{"compound": "rhombohedral MgAlInO4", "space_group": "R3m, #160", "method": "DFT-HSE06", "theoretical bandgap [eV]": 4.05}
{"compound": "rhombohedral Ni4Pt", "space_group": "R-3m, #166", "method": "DFT-PBE", "theoretical bandgap [eV]": 0.00}
{"compound": "hexagonal TiSe", "space_group": "P63/mmc, #194", "system": "biaxially strained by +2.4% in the (0001) plane", "method": "vdW-DF-C09", "wavenumber of the lowest-lying optical phonon at the Brillouin zone centre (negative if imaginary) [cm-1]": 172.0}
{"compound": "C40 CrSi2", "space_group": "P6222", "method": "DFT-PBEsol", "a-axis lattice constant [angstrom]": 4.367, "lattice parameter c [angstrom]": 6.316, "mass per unit volume [g/cm³]": 5.167, "mean NN distance [angstrom]": 2.453, "shortest center-to-vertex distance in the Cr coordination polyhedron [angstrom]": 2.454, "maximum first-shell Cr–neighbour separation r_max [angstrom]": 2.523, "experimental value": "a = 4.42, c = 6.35 Å (C40), density = 4910 kg/m³, or 4.91 g/cm³ (C40)"}
{"compound": "10H-SiC", "space_group": "P3m1, #156", "method": "DFT-PBEsol", "remark": "without LO-TO splitting", "ω_max(Γ) [cm-1]": 940, "experimental value": "SiC (3-layer polytype, F-43m): highest zone-centre phonon = 795 cm⁻¹ (Raman)"}
{"compound": "tetragonal SnCaO2", "space_group": "P4mm, #99", "method": "r2SCAN+rVV10", "remark": "doubtful: the cell is unstable against strain in DFT", "incompressibility [GPa]": 42}
{"compound": "HgZnSSe", "space_group": "R3m", "system": "+1% uniaxial strain along [0001]", "method": "DFT-PBEsol", "volume [Å3/atom]": 24.0}
{"compound": "NiAs-type TiTe", "space_group": "P63/mmc, #194", "method": "DFT-PBE", "volume [Å3/atom]": 21.2, "experimental value": "volume = 20.34 Å³/atom (diffraction)"}